Simulation summary

r2SCAN gives MgCd4S5 (P3m1) a volume of 24.9 A^3/atom.

r2SCAN predicts that Na$_{3}$Sr$_{9}$Ag$_{2}$ (P$\bar{3}$m1, #164) has a volume of 49.8 A^3/atom.

r2SCAN gives YPd$_{2}$In$_{2}$ (P2$_{1}$/m, #11) a volume of 21.3 A^3/atom.

HSE06 gives Sr$_{7}$LaBi$_{16}$O$_{48}$ (P$\bar{3}$1m, #162) a volume of 15.9 A^3/atom.

r2SCAN gives TmNiGe2 (Cmcm) a volume of 17.1 A^3/atom.

r2SCAN predicts that HfOsAs (F$\bar{4}$3m, #216) has a volume of 18.9 A^3/atom.

r2SCAN gives CaSnTeO$_{6}$ (P312, #149) a volume of 13.4 A^3/atom.

r2SCAN+U gives CaCu$_{32}$Hg$_{15}$O$_{64}$ (I$\bar{4}$, #82) a volume of 11.1 A^3/atom.

r2SCAN+rVV10 predicts that (SF$_{6}$)$_{7}$(TeF$_{6}$) (Im$\bar{3}$m, #229) has a volume of 14.1 A^3/atom.

r2SCAN gives BaIr$_{3}$Ge$_{2}$ (P6/mmm, #191) a volume of 18.4 A^3/atom.

r2SCAN predicts that La$_{8}$Si$_{5}$ON$_{14}$ (P$\bar{1}$, #2) has a volume of 14.6 A^3/atom.

revTPSS predicts that monoclinic Pt$_{3}$Si has a volume of 14.5 A^3/atom.

HSE06 predicts that Ag$_{2}$CdSiTe$_{4}$ (Pc, #7) has a volume of 31.8 A^3/atom.

In experiments on SnWO4 (Pnna), the volume is 13.65 Å³/atom (diffraction). r2SCAN+rVV10 gives α-SnWO$_{4}$ a volume of 13.5 A^3/atom.

r2SCAN predicts that CuAg$_{9}$ (C2/m, #12) has a volume of 16.7 A^3/atom.

r2SCAN predicts that La$_{31}$Pb (Pm$\bar{3}$m, #221) has a volume of 36.3 A^3/atom.

r2SCAN gives Bi3AlO6 (Cmc21) a volume of 15.0 A^3/atom.

r2SCANh predicts that Mg$_{15}$Zn$_{16}$SnS$_{32}$ (I$\bar{4}$m2, #119) has a volume of 21.3 A^3/atom.

r2SCAN+rVV10 gives Ba$_{5}$Nb$_{3}$O$_{12}$F (P6$_{3}$/m, #176) a volume of 18.7 A^3/atom.

r2SCAN gives La$_{2}$CuTe$_{4}$ (P2$_{1}$, #4) a volume of 30.8 A^3/atom.

r2SCAN+rVV10 predicts that Cd$_{2}$P$_{2}$Se$_{6}$ (C2/m, #12) has a volume of 25.2 A^3/atom.

r2SCAN gives Li$_{3}$TlCl$_{6}$ (C2/m, #12) a volume of 21.7 A^3/atom.

r2SCANh gives YScSe$_{2}$ (R$\bar{3}$m, #166) a volume of 22.0 A^3/atom.

As measured, AlAsO4 (P3121) has a volume of 13.66 Å³/atom (diffraction). r2SCAN0 gives AlAsO4 (P3121) a volume of 13.7 A^3/atom.

r2SCAN gives Zr$_{5}$As$_{2}$Te$_{4}$ (C2/m, #12) a volume of 25.1 A^3/atom.

r2SCAN predicts that Fe2P-type Pt$_{2}$Ge has a volume of 15.5 A^3/atom.

Measurements on ZnSiO3 (C2/c) find a volume of 11.05 Å³/atom (diffraction). HSE06 gives ZnSiO3 (Ibam) a volume of 14.0 A^3/atom.

r2SCAN+rVV10 gives K$_{2}$SiSe$_{4}$ (C2/m, #12) a volume of 29.9 A^3/atom.

HSE06+D3 predicts that HfSe$_{2}$Cl$_{2}$ (C2/m, #12) has a volume of 23.4 A^3/atom.

r2SCAN gives Sc$_{2}$Zr$_{5}$O$_{13}$ (R3, #146) a volume of 11.4 A^3/atom.

r2SCAN+rVV10 predicts that defect stannite ZnGa$_{2}$Se$_{4}$ has a volume of 23.6 A^3/atom.

r2SCAN gives Ca$_{4}$ZnO$_{5}$ (I4, #79) a volume of 13.0 A^3/atom.